Simulation summary

compound	space group	system	functional	remark	result	measured
ordered MgPbP₁.₅As₀.₅	C2, monoclinic	with the lattice vectors of Mg₂Sn₂P₃As	DFT-HSE06	-	bulk modulus B0 66 GPa	-
PbZnSSe	R3m	-	DFT-PBEsol	-	formation enthalpy -0.5 eV per atom	-
Cu₂CrSiSe₄	Pmn2₁, orthorhombic	+3.6% biaxial (100) strain at constant perpendicular cell length	DFT-r2SCAN	-	avg. NN distance rNN 2.390 Å; shortest center-to-vertex distance in the Si coordination polyhedron 2.321 Å; distance from silicon to the furthest atom in its first coordination sphere 2.357 Å	-
RbCrTeO₆	P312, trigonal	-	PET-OMat-S (machine-learned potential)	-	volume 17 Å^3/atom	-
TaNbInGe	P-3m1, trigonal	-	DFT-PBEsol	without LO-TO splitting	top zone-centre optical mode 308 1/cm	-
SrZnO₂ (strontium zincate)	R-3m, rhombohedral	(10-10) biaxial strain, ε = -1%	MACE-MPA-0 (machine-learned potential)	-	volume 19 Å^3/atom	unstrained SrZnO2 (Pnma): volume 13.90 Å³/atom (diffraction)
Hf₂ZrSiS₈	P-42m, tetragonal	-	DFT-HSE06	-	ρ_calc 5.293 g/cm3; avg. NN distance rNN 2.373 Å; unit-cell parameter a 6.111 Å; lattice parameter c 6.155 Å; first-shell ⟨d⟩ at the S site 2.433 Å	-
Hg₅ZnSe₅Te	P3, trigonal	-	BLYP	-	theoretical bandgap 0.0 eV	-
Zr₂NbSb	P4/mmm, tetragonal	-	DFT-PBEsol	-	formation enthalpy -0.4 eV per atom	-
HfFe₅B₂	Immm, orthorhombic	-	PET-OMat-S (machine-learned potential)	-	frequency of the lowest Γ-point optical mode (negative values denote imaginary frequencies) 100.4 1/cm	-
Cu₃VSSe₃	R3m, rhombohedral	-	PET-OMat-S+D3(BJ) (machine-learned potential)	-	elastic modulus C44 27.31 GPa; Poisson's ratio (Hill) 0.274; longitudinal sound velocity vl (polycrystalline) 3.791 km s⁻¹; polycrystalline transverse sound velocity 2.117 km s⁻¹; Debye temperature ΘD from the average sound velocity 258.7 K	-
C₁₀H₁₄MgN₄O₈	P-1, triclinic	-	HSE06+D3	-	theoretical lowest direct bandgap 4.825 eV	-
ordered Mg₀.₆Hg₀.₄Se	R3m, rhombohedral	-	SevenNet-l3i5 (machine-learned potential)	-	elastic modulus C44 13.47 GPa; Poisson's ratio (Hill) 0.339; longitudinal sound velocity vl (polycrystalline) 3.559 km s⁻¹; polycrystalline transverse sound velocity 1.758 km s⁻¹; Debye temperature ΘD from the average sound velocity 192.1 K	-
Sr₄Ni₃PtIn₄	Pm, monoclinic	-	DFT-r2SCAN	-	volume 24 Å^3/atom	-
Al4GaNP4	Imm2	-	HSE06@PBE	-	theoretical bandgap 1.3 eV	-
CaZrPb2O6	P4mm	-	MACE-MPA-0 (machine-learned potential)	doubtful: it relaxed to a cell whose proportions differ from the given one's by over 8%; without LO-TO splitting	top zone-centre optical mode 718 1/cm	-
C₆H₂B₂Cl₂Se₄	P-1, triclinic	-	PET-OMAD-S+D3(BJ) (machine-learned potential)	doubtful: it relaxed to a cell whose proportions differ from the given one's by over 8%	volume 17 Å^3/atom	-
Cr₄Mo₃	C2/m, monoclinic	(001) biaxial strain, ε = +2.25%	M06-SX	-	theoretical bandgap 0.0 eV	-
ordered Cs₂Mg₀.₅Cd₀.₅Sn	C2/m, monoclinic	-	SOGGA	doubtful: the gap is so narrow that the bands may be inverted	effective mass of electrons 0.35 m0	-
NpN (neptunium mononitride)	P6₃mc, hexagonal	-	DFT-r2SCAN	doubtful	frequency of the lowest Γ-point optical mode (negative values denote imaginary frequencies) 52.84 1/cm	-
Ti3N	P6322	-	MACE-MPA-0 (machine-learned potential)	-	bulk modulus B0 137 GPa	-
CaWO₄ (calcium wolframate)	R-3m, rhombohedral	-	MVS	-	theoretical bandgap 2.5 eV	-
AuCu₂AsSe₄	P-42m, tetragonal	-	AM05	-	volume 20 Å^3/atom	-
ordered Hf₀.₇₅Zr₀.₂₅PdGe	Pm, monoclinic	+1% biaxial (001) strain at constant perpendicular cell length	OFR2	-	theoretical bandgap 0.0 eV	-